Computed values

We ran r2SCAN+U on ZnMn4O8 (R-3m, no. 166) and found that its calculated E_g (direct) is 0.31 eV.

When Tl2MnNp2S6 (C2/m) is calculated with DFT-HSE06, the calculated E_g (direct) is 2.03 eV.

We ran DFT-HSE06 on Cu2ZnSnTe2Se2 (C2, no. 5) and found that its calculated E_g (direct) is 0.60 eV, its bandgap calculated with spin–orbit coupling (SOC) is 0.46 eV and its calculated minimum direct band gap with spin-orbit coupling is 0.46 eV.

When C12H18N8O6 (P-1, no. 2) is calculated with DFT-HSE06, the calculated E_g (direct) is 3.98 eV and the bandgap calculated with spin–orbit coupling (SOC) is 3.98 eV.

When K3Bi2NpS6 (C2/m, no. 12) is calculated with DFT-HSE06, the calculated E_g (direct) is 2.16 eV.

We ran DFT-HSE06 on K2Fe2O(AsO4)2 (Pnma, no. 62) and found that its calculated E_g (direct) is 2.93 eV.

When CaV4S8 (Cm, no. 8) is calculated with DFT-HSE06, the calculated E_g (direct) is 1.05 eV.

We ran DFT-HSE06 on CsAg2SbSe4 (I222, no. 23) and found that its calculated E_g (direct) is 1.32 eV, its bandgap calculated with spin–orbit coupling (SOC) is 1.33 eV and its calculated minimum direct band gap with spin-orbit coupling is 1.33 eV.

We ran r2SCAN+rVV10 on Tl4CeTe4 (C2/m, no. 12) and found that its calculated E_g (direct) is 0.42 eV and its bandgap calculated with spin–orbit coupling (SOC) is 0.30 eV.

When C2H10N2O12S4Zn3 (C2/c, no. 15) is calculated with DFT-HSE06, the calculated E_g (direct) is 6.33 eV and the bandgap calculated with spin–orbit coupling (SOC) is 6.32 eV.

We ran DFT-HSE06 on LiBaGaAs2 (C2/m, no. 12) and found that its calculated E_g (direct) is 0.83 eV and its bandgap calculated with spin–orbit coupling (SOC) is 0.77 eV.

When Li2SiSe3 (Cmc21) is calculated with DFT-HSE06, the calculated E_g (direct) is 3.46 eV and the bandgap calculated with spin–orbit coupling (SOC) is 3.27 eV.

We ran DFT-HSE06 on Tl2VF6 (Immm, no. 71) and found that its calculated E_g (direct) is 3.20 eV and its bandgap calculated with spin–orbit coupling (SOC) is 3.02 eV.

When Na2Sc2TiS6 (C2/m, no. 12) is calculated with DFT-HSE06, the calculated E_g (direct) is 2.21 eV and the bandgap calculated with spin–orbit coupling (SOC) is 1.86 eV.

We ran DFT-HSE06 on CsRb2GaO3 (C2/m, no. 12) and found that its calculated E_g (direct) is 4.13 eV and its bandgap calculated with spin–orbit coupling (SOC) is 4.13 eV.

We ran r2SCAN+U on Cr2(PO4)(P2O7) (C2/c, no. 15) and found that its calculated E_g (direct) is 0.13 eV.

We ran DFT-HSE06 on (NH3)2·H2O (P21/c) and found that its calculated E_g (direct) is 6.29 eV and its bandgap calculated with spin–orbit coupling (SOC) is 6.29 eV.

When TbTaO4 (C2/c) is measured, the band gap is 4.0 eV (optical transmittance). When TbTaO4 (C2/c, no. 15) is calculated with DFT-HSE06 (remark: 4f levels left out), the calculated E_g (direct) is 5.91 eV, the bandgap calculated with spin–orbit coupling (SOC) is 5.70 eV and the calculated minimum direct band gap with spin-orbit coupling is 5.87 eV.

When Cu2Fe5(PO4)6 (P-1) is calculated with r2SCAN+U, the calculated E_g (direct) is 0.83 eV.

We ran DFT-r2SCAN on CrB2O6 (Ibam, no. 72) and found that its calculated E_g (direct) is 1.66 eV.

When C14H14N8NiO2 (P21/c) is calculated with DFT-HSE06, the calculated E_g (direct) is 2.89 eV.

In the lab, SiP2 (Pnma) shows a smallest direct gap of 2.26 eV (orthorhombic layered, polarisation-resolved reflectance contrast) and an optical gap of 2.06 eV (5.5 K, A-exciton photoluminescence). When o-SiP2 (Pnma, no. 62) is calculated with DFT-HSE06, the calculated E_g (direct) is 2.02 eV and the bandgap calculated with spin–orbit coupling (SOC) is 2.00 eV.

When CoRhTeO6 (P-31c) is calculated with DFT-HSE06, the calculated E_g (direct) is 0.68 eV.

In the lab, B2O3 (phase not stated) shows a band gap of 9.0 eV. We ran DFT-HSE06 on B2O3 (C2/m) and found that its calculated E_g (direct) is 7.43 eV and its bandgap calculated with spin–orbit coupling (SOC) is 6.55 eV.

Measurements on LaScO3 (Pnma) find a band gap of 6.0 eV (onset of optical conductivity). We ran DFT-HSE06 on orthorhombic LaScO3 (Pnma) and found that its calculated E_g (direct) is 5.85 eV and its bandgap calculated with spin–orbit coupling (SOC) is 5.84 eV.

We ran r2SCAN+rVV10 on CmBr2Cl (Pm) and found that its calculated E_g (direct) is 3.28 eV.

We ran DFT-HSE06 on Ca3CeNp2N6 (C2/m, no. 12) and found that its calculated E_g (direct) is 1.35 eV.

We ran GW (G0W0@r2SCAN) on Ag3AsSe3 (R3c) and found that its calculated E_g (direct) is 2.06 eV, its quasi-particle pole strength at the valence band top is 0.77, its spectral weight of the quasiparticle peak at the CBM is 0.78, its bandgap calculated with spin–orbit coupling (SOC) is 1.63 eV and its calculated minimum direct band gap with spin-orbit coupling is 2.05 eV.

We ran DFT-HSE06 on C9H20N4 (Cmc21, no. 36) and found that its calculated E_g (direct) is 6.06 eV and its bandgap calculated with spin–orbit coupling (SOC) is 6.06 eV.

When HTB-FeF3 (Cmcm) is calculated with r2SCAN+U, the calculated E_g (direct) is 3.76 eV.

When Y2Ti2O5Se2 (I4/mmm, no. 139) is calculated with DFT-HSE06, the calculated E_g (direct) is 1.29 eV, the bandgap calculated with spin–orbit coupling (SOC) is 1.14 eV and the calculated minimum direct band gap with spin-orbit coupling is 1.14 eV.

We ran DFT-r2SCAN on CsK3Au4 (R-3m, no. 166) and found that its calculated E_g (direct) is 1.70 eV and its bandgap calculated with spin–orbit coupling (SOC) is 0.27 eV.